Computed values

hybrid DFT (HSE06) run on Cd12Ge17B8O58 in P-4, geometry optimized with r2SCAN finished: calculated E_g^dir = 4.00 eV
r2SCAN+rVV10 run on CsCl-type TlI in Pm-3m finished: formation energy from the elements = -0.7 eV atom⁻¹; vs experimental value: TlI (Cmcm): formation enthalpy -29.7 kcal/mol (298 K)
revPBE+D3 run on beryllium boride (Be4B) in P4/nmm finished: incompressibility = 155 GPa; vs experimental value: bulk modulus 123 GPa (298 K, adiabatic)
DFT (PBE) run on orthorhombic CrB finished: formation energy from the elements = -0.5 eV atom⁻¹; vs experimental value: formation enthalpy -75.4 kJ/mol (orthorhombic)
PBE+D3 run on zincblende CdS finished: formation energy from the elements = -0.6 eV atom⁻¹; vs experimental value: formation enthalpy -148 kJ/mol (give or take 0.022, at 298 K, by oxide melt solution calorimetry)
PBE+D3 run on LaNi12B6 in Cmc21 finished: magnetic moment = 0.0 Bohr magnetons per atom
optB86b-vdW run on covellite CuS in P63/mmc (remark: the same as without the splitting, since it is a metal in optB86b-vdW) finished: highest Γ-point phonon frequency including LO-TO splitting = 431 cm⁻¹
r2SCAN0 run on barium manganese fluoride (BaMnF4) in Cmc21 finished: cell parameter a = 4.221 Å, unit cell dimension b = 15.045 Å, c lattice constant = 5.947 Å; vs experimental value: a = 4.219, b = 15.098, c = 6.001 Å (245 K, diffraction, on the paper's own axes)
OFR2 run on SbF3 in Ama2 finished: cell volume per atom = 16 Å³/atom; vs experimental value: volume 16.76 Å³/atom (diffraction)
DFT (PBEsol) run on europium iridium silicide (EuIr2Si2) in I4/mmm (remark: in its own antiferromagnetic order) finished: magnetic moment = 0.0 Bohr magnetons per atom
DFT (r2SCAN) run on YAB (YAl3(BO3)4) in R32 finished: single-crystal elastic constant C33 = 277 GPa, single-crystal elastic constant C44 = 76.4 GPa, single-crystal elastic constant C66 = 104 GPa; vs experimental value: C33 270.9 GPa (295 K, ultrasonic pulse-echo), C44 74.9 GPa (295 K, ultrasonic pulse-echo)
BLYP run on rock-salt CsF in Fm-3m finished: polycrystalline shear modulus G = 9.26 GPa, isotropic Young's modulus = 23.9 GPa, polycrystalline Poisson's ratio ν = 0.290, single-crystal elastic constant C11 = 33.4 GPa, single-crystal elastic constant C12 = 11.8 GPa, single-crystal elastic constant C13 = 11.8 GPa; vs experimental value: shear modulus 9.61 GPa (NaCl structure, polycrystal, 298 K, Voigt-Reuss-Hill average of single-crystal constants, from single-crystal elastic constants), Young's modulus 25.41 GPa (NaCl structure, polycrystal, 298 K, Voigt-Reuss-Hill average of single-crystal constants, from single-crystal elastic constants), Poisson's ratio 0.323 (NaCl structure, polycrystal, 298 K, Voigt-Reuss-Hill average of single-crystal constants, from single-crystal elastic constants), C11 44.06 GPa (NaCl structure, single crystal, 298 K, adiabatic, ultrasonic), C12 13.8 GPa (NaCl structure, single crystal, 298 K, adiabatic, ultrasonic)
rev-vdW-DF2 run on CaAlSiN3 in Cc finished: cell volume per atom = 12 Å³/atom
hybrid DFT (HSE06) run on LuNi2B2C in I4/mmm finished: incompressibility = 198 GPa
revPBE run on osmium silicide (Os2Si3) in Pbcn finished: cell volume per atom = 14 Å³/atom; vs experimental value: volume 13.74 Å³/atom (diffraction)
HSE06+D3 run on tetragonal TlSe in I4/mcm finished: Debye temp. = 158 K; vs experimental value: Debye temperature 180 K (tetragonal)